With PBEsol, we obtain for Cd2Cu2MgSr (P-3m1) a formation enthalpy of -0.1 eV per atom.
Calculations on AgIn2NiBiSb (C2) with HSE06 yield a calculated energy gap of 0.0 eV.
With PBEsol, we obtain for Na2KCsS2 (P4mm) a Debye temperature (elastic) of 213.0 K.
Calculations on RhAg2Ru3Mo2 (Amm2) with PBEsol yield a cell volume per atom of 14 Å3/atom.
With HSEsol, we obtain for Sn2ZrSSe5 (P3m1) a calculated direct gap E_g,dir of 1.599 eV.
Calculations on hcp Ru (P63/mmc) (-3% uniaxial strain along [11-20]) with HSE06 yield an electronic DOS in a window of about ±0.2 eV centered on the Fermi energy of 0.623 states/eV per atom, an average band velocity magnitude at E_F of 8.288 10⁵ m/s and a uniaxial stress (tension positive) of -20.68 GPa.
With HISS, we obtain for AlV5 (Cmmm) an electronic DOS in a window of about ±0.2 eV centered on the Fermi energy of 0.506 states/eV per atom.
With PET-OMAD-S (machine-learned potential), we obtain for Cu3In2GaTe6 (Cm) a bulk modulus B of 48 GPa.
With PBEsol, we obtain for CdPb4S3Se2 (I4mm) (+2.25% biaxial strain parallel to (110)) (remark: without LO-TO splitting) a highest Γ-point phonon frequency of 201 cm^-1.
With PET-OMat-S (machine-learned potential), we obtain for Ga2MgS4 (P-42m) a G_VRH of 19.23 GPa, an E_Hill of 50.48 GPa, a C11 of 65.21 GPa, a C12 of 50.19 GPa, a C13 of 28.60 GPa and a C33 of 63.22 GPa.
Calculations on Au2MoZr3 (P4/mmm) (constrained to the Zr3MoRh2 lattice) with PBEsol yield an electronic DOS in a window of about ±0.2 eV centered on the Fermi energy of 0.874 states/eV per atom, a ħω_p (directional average) of 4.578 eV, an ω_p (basal plane) of 4.742 eV, a Drude plasma energy ħω_p along the c axis of 4.229 eV, a direction-averaged ρλ of 10.42 10⁻¹⁶ Ω m² and a ρλ perpendicular to the c-axis of 9.716 10⁻¹⁶ Ω m².
Calculations on Li2NaBrI2 (I4/mmm) (at a pressure of 2 GPa) with PET-OMat-S (machine-learned potential) yield a cell volume per atom of 25 Å3/atom.
With AM05, we obtain for BiTeF (P63mc) (remark: without LO-TO splitting) a highest Γ-point phonon frequency of 211 cm^-1.
As measured, Bi2Te2S (R-3m) has a volume of 32.29 Å³/atom (diffraction). With rVV10, we obtain for tetradymite (Bi2Te2S) a cell volume per atom of 33 Å3/atom.
Calculations on delafossite CuScO2 (R-3m) (+1% biaxial strain parallel to (11-20)) with PBEsol (remark: without LO-TO splitting) yield a highest Γ-point phonon frequency of 675 cm^-1.
With PET-MAD-S 1.6 (machine-learned potential), we obtain for Sr2CN2F2 (P-3m1) a C44 of 5.23 GPa, a ν_H of 0.401, an aggregate compressional wave velocity V_P of 4.982 km s⁻¹, a transverse sound velocity v_t of the polycrystalline aggregate of 2.025 km s⁻¹ and a Debye temperature (elastic) of 266.2 K.
With SG4, we obtain for Ga4In2PSb5 (P3m1) a C44 of 22.36 GPa, a ν_H of 0.288, an empirically estimated Vickers hardness of 3.748 GPa, an aggregate compressional wave velocity V_P of 3.893 km s⁻¹, a transverse sound velocity v_t of the polycrystalline aggregate of 2.126 km s⁻¹ and a Debye temperature (elastic) of 229.9 K.
With PBEsol+SOC, we obtain for Ba2ErPO6 (Fm-3m) a calculated energy gap of 0.2 eV.
With PBEsol+D3(BJ), we obtain for ordered Hg0.25Zn0.75S (Cm) (at a pressure of 0.5 GPa) a cell volume per atom of 20 Å3/atom.
With PBEsol, we obtain for Al5InN6 (P31m) (remark: doubtful) a κ_lat ⊥ c at 300 K of 74.47 W/mK.
With HSE06, we obtain for Al2PtSrSi (I4mm) an electronic DOS in a window of about ±0.2 eV centered on the Fermi energy of 0.290 states/eV per atom.
Calculations on PbRhZrLi (F-43m) with BLYP yield a formation enthalpy of -0.5 eV per atom.
Calculations on GaAsO4 (I-4) (on the lattice of GaVO4) with HSE06 yield a calculated energy gap of 4.9 eV.
Calculations on ordered Si0.5Sn0.5 (P-6m2) (+1% biaxial strain parallel to (0001)) with WC yield a cell volume per atom of 27 Å3/atom.
Calculations on InCoMn2 (P4mm) with PBEsol (remark: doubtful) yield a bulk modulus B of 137 GPa.
Calculations on ordered Mo0.25W0.75 (Immm) (constrained to the TaW3 lattice) with r2SCAN+SOC yield an electronic DOS in a window of about ±0.2 eV centered on the Fermi energy of 0.425 states/eV per atom and an average band velocity magnitude at E_F of 7.016 10⁵ m/s.
Calculations on AgMgSr (I4/mmm) with PBEsol yield a lowest optical-branch frequency at the BZ center (negative for an imaginary mode) of 69.55 cm^-1, a phonon-limited in-plane resistivity ρ_ab at 300 K of 11.34 μΩ-cm, a c-axis electron-phonon resistivity at 300 K of 28.31 μΩ-cm, an electron-phonon coupling constant λ of 0.280 and an electronic MFP λ_e (T = 300 K) of 11.54 nm.
Calculations on NiFeP (P4/nmm) with r2SCAN yield a magnetic moment per atom of 0.4 μ_B/atom.
Calculations on GaZn2YMg (I-4m2) with HSEsol yield a cell volume per atom of 19 Å3/atom.
With PBEsol+U+SOC, we obtain for Cu2ZnMg2O5 (Imm2) an electronic DOS in a window of about ±0.2 eV centered on the Fermi energy of 0.238 states/eV per atom, a largest on-site spin moment of 0.580 Bohr magnetons and a maximum absolute site-resolved orbital moment m_orb of 0.023 Bohr magnetons.
With PET-MAD-S 1.6 (machine-learned potential), we obtain for Zr2Ta2GeSi (P4mm) (remark: without LO-TO splitting) a highest Γ-point phonon frequency of 381 cm^-1.
When Mg0.2Zn0.8O (alloy, Fm-3m) is measured, the smallest direct gap is 4.73 eV (film, abstract says band gap). With HSE06, we obtain for ordered Mg0.2Zn0.8O (I-4m2) a calculated direct gap E_g,dir of 2.791 eV.